Computed values

SSeSn2 in R-3m
functional: PET-OMat-S (machine-learned potential)
volume: 26.4 A^3/atom

Ni3Sm2Sn in P63/mmc
functional: PBE
volume: 18.1 A^3/atom

GaSSeTl in P-6m2
functional: SevenNet-l3i5+D3(BJ) (machine-learned potential)
remark: doubtful: it relaxed to a cell whose proportions differ from the given one's by over 8%
volume: 28.7 A^3/atom

ClSbSn in P3m1, at 4 gigapascals
functional: PBE+D3(BJ)
volume: 27.0 A^3/atom

Bi2STe2 in R3m, at 4.5 gigapascals
functional: PBE+D3(BJ)
volume: 28.0 A^3/atom
experiment: Bi2STe2 (R-3m) at ambient pressure: volume = 32.48 Å³/atom (diffraction)

O6SnSr2Zr in P4/m, -1% (110) biaxial strain
functional: rigid-ion Morse (force field)
volume: 13.6 A^3/atom

HfO4Si in Cmmm
functional: revTPSS
volume: 10.2 A^3/atom
experiment: HfO4Si (I41/amd): volume = 10.73 Å³/atom (diffraction)

EuGe2-type CaSi2 in P-3m1, -1.5% (11-20) biaxial strain
functional: MACE-MPA-0 (machine-learned potential)
volume: 20.7 A^3/atom
experiment: unstrained CaSi2 (P-3m1): volume = 22.25 Å³/atom (diffraction)

hexagonal-diamond Ge in P63/mmc
functional: r2SCAN
volume: 22.9 A^3/atom
experiment: Ge (Fd-3m): volume = 22.63 Å³/atom (298 K, diffraction)

Al2CoPt in P4/mmm
functional: PBE
volume: 13.2 A^3/atom

Ge7Si in Pmm2, +1.5% (100) biaxial strain
functional: PET-MAD-S 1.6 (machine-learned potential)
volume: 23.0 A^3/atom

NaCrO2 in C2/m, -4.5% biaxial strain in the (001) plane
functional: revTPSS
volume: 9.6 A^3/atom

C3NbTaV in I4mm
functional: SevenNet-l3i5 (machine-learned potential)
volume: 10.7 A^3/atom

Ta2NbMoC4 in C2/m, +0.75% biaxial strain in the (100) plane
functional: MACE-MPA-0 (machine-learned potential)
volume: 11.2 A^3/atom

wurtzite InN in P63mc
functional: PET-OMAD-S (machine-learned potential)
volume: 15.5 A^3/atom
experiment: volume = 15.39 Å³/atom (diffraction)

beta-Br4Si, uniaxially strained by -0.75% along [001]
functional: rev-vdW-DF2
volume: 32.6 A^3/atom
experiment: unstrained Br4Si (P21/c): volume = 33.91 Å³/atom (147 K, diffraction)

α-AlF3 in R-3c
functional: PET-OMat-S (machine-learned potential)
volume: 11.6 A^3/atom
experiment: volume = 10.92 Å³/atom (diffraction)

pyrite-type CdS2
functional: optB88-vdW
volume: 21.9 A^3/atom

V4NbC5 in I4/mmm
functional: PBE
volume: 9.5 A^3/atom

Ge2NiZnZr2 in Immm, -2.4% (010) biaxial strain
functional: PET-MAD-S 1.6 (machine-learned potential)
volume: 15.9 A^3/atom

Be3S4Se2Zn3 in Cm, uniaxially strained by +1% along [001]
functional: PET-OMAD-S (machine-learned potential)
volume: 17.6 A^3/atom

GeSn in Fm-3m
functional: CHGNet 0.3.0 (machine-learned potential)
volume: 25.3 A^3/atom

SnSe2 in Ibam, +0.5% uniaxial strain along [100]
functional: PBE+D3(BJ)
volume: 31.6 A^3/atom
experiment: unstrained SnSe2 (P-3m1): volume = 25.64 Å³/atom (diffraction)

CGeSiSn in Pmm2
functional: PBEsol
volume: 17.8 A^3/atom